Simulation summary

ordered Si<sub>0.25</sub>Ge<sub>0.75</sub>C (P-43m, No. 215), [001] axis strained by +2%, remaining dimensions unchanged
functional: PBEsol
effective mass of electrons: 0.39 mₑ

Ti<sub>4</sub>TaNb<sub>2</sub>Al<sub>9</sub> (Pmmm, No. 47), +3% (010) biaxial strain, out-of-plane dimension fixed
functional: LDA
density of electronic states g(E) within roughly 0.4 eV on either side of the Fermi level: 0.657 states/eV per atom
energy difference ΔE with respect to the unstrained lattice: 26.24 meV atom⁻¹
mean in-plane stress σ<sub>∥</sub> (positive = tensile): 8.653 GPa

AgTaNbMo<sub>3</sub> (Cmm2, No. 35)
functional: PET-OMat-S (machine-learned potential)
bulk modulus B<sub>0</sub>: 188 GPa

ordered GaTe<sub>0.5</sub>Se<sub>0.5</sub> (R3m, No. 160)
functional: LDA
calculated E<sub>g</sub> (direct): 0.227 eV
experiment: GaTe0.5Se0.5 (alloy, monoclinic, C2/m): band gap 1.8 eV (nanostructure, photoluminescence)

Pb3Sn3WO12 (R3)
functional: CHGNet 0.3.0 (machine-learned potential)
Hill shear modulus: 39.41 GPa
VRH Young's modulus: 103.6 GPa
elastic stiffness c11: 148.5 GPa
elastic stiffness c12: 59.61 GPa
elastic stiffness c13: 71.44 GPa
elastic stiffness c33: 135.7 GPa

hexagonal InFeO3 (P63/mmc)
functional: PBE
remark: doubtful
density of electronic states g(E) within roughly 0.2 eV on either side of the Fermi level: 0.519 states/eV per atom

Mn<sub>2</sub>SbBi (P-6m2, No. 187)
functional: PBEsol
remark: doubtful: it includes the strain energy of another functional's geometry
ΔH<sub>f</sub>: 0.2 eV/atom

ordered Sn<sub>0.5</sub>Si<sub>0.5</sub>O<sub>2</sub> (Cmmm, No. 65), +5.4% shear, axes [100] and [001]
functional: rigid-ion Morse (force field)
energy difference ΔE with respect to the unstrained lattice: 23.40 meV atom⁻¹
shear stress: 13.75 GPa